First-principles data

Within r²SCAN, As8 Nb1 Ta1 W2 in Cm, no. 8 ((100) plane strained biaxially by -3%) is found to have a longest As–neighbour distance in the first coordination sphere of 2.939 Å and an ε⊥ (normal to the (100) plane) of 2.044 %. Pb3Ge5 in Pm was studied in PBE, where its density of states within about 0.2 eV of the Fermi energy equals 0.312 states/eV per atom. Within r²SCAN, BaAl4 in I4/mmm (at 4 GPa) is found to have an a of 4.449 Å, a lattice parameter c of 11.15 Å, a ρ_calc of 3.690 g cm⁻³, an average nearest-neighbour interatomic distance of 2.805 Å, a shortest Ba–neighbor distance in the first coordination shell of 3.412 Å and a longest Ba–neighbour distance in the first coordination sphere of 3.566 Å. As measured, BaAl4 (I4/mmm) at ambient pressure has a density of 3.54 g/cm³ (X-ray density). As measured, BaAl4 (body-centred tetragonal BaAl4 type, I4/mmm) at ambient pressure has a = 4.566, c = 11.278 Å. Within PBE, La1 Sc2 in Fd-3m, no. 227 is found to have a mean atomic volume of 31 A^3/atom. Cs2SnF6 in Fm-3m was studied in r²SCAN, where its computed minimum direct energy gap equals 6.783 eV. Within LDA, Hg1 Mg2 S2 Se1 in Cm, no. 8 (in the Cd2HgS2Se lattice) is found to have a lowest zone-centre optic mode frequency (negative when imaginary) of 45.20 1/cm. Within r²SCAN, TiTa2 in Fd-3m (remark: doubtful) is found to have a lowest zone-centre optic mode frequency (negative when imaginary) of -33.61 1/cm. Within r²SCAN, Cr2 Cu1 S4 Sc1 in P4/mmm, no. 123 is found to have a net magnetization of 0.0 Bohr magnetons per atom. Within PBEsol, Al1 Ga3 La2 Ni2 in Amm2, no. 38 ((010) plane strained biaxially by -1.5%) is found to have an a of 4.116 Å, a unit-cell edge length b of 4.271 Å, a lattice parameter c of 17.27 Å, a ρ_calc of 6.905 g cm⁻³, an average nearest-neighbour interatomic distance of 2.586 Å and a shortest La–neighbor distance in the first coordination shell of 3.162 Å. Within PW91, rock-salt lead selenide in Fm-3m, no. 225 is found to have a GH of 26.94 GPa, a Hill-averaged Young's modulus of 67.82 GPa, a c11 of 118.2 GPa, a c12 of 11.24 GPa and a c44 of 16.37 GPa. As measured, it has a shear modulus of 25.4 GPa, a Young's modulus of 66.9 GPa (clausthalite), a C11 of 124 GPa (cubic), a C12 of 19.3 GPa (rock salt, 298 K) and a C44 of 16 GPa (cubic). Within PBEsol, Al1 N5 Sc4 in R-3m, no. 166 ((0001) plane strained biaxially by +2.4%) is found to have an E_strain of 18.50 meV/atom and an avg. in-plane stress (+ = tension) of 11.36 GPa. Within RPBE, As1 Nb3 P3 Ta1 in Pmm2, no. 25 (uniaxial strain ε = -0.75% along [100]) is found to have a computed band-gap energy of 0.0 eV.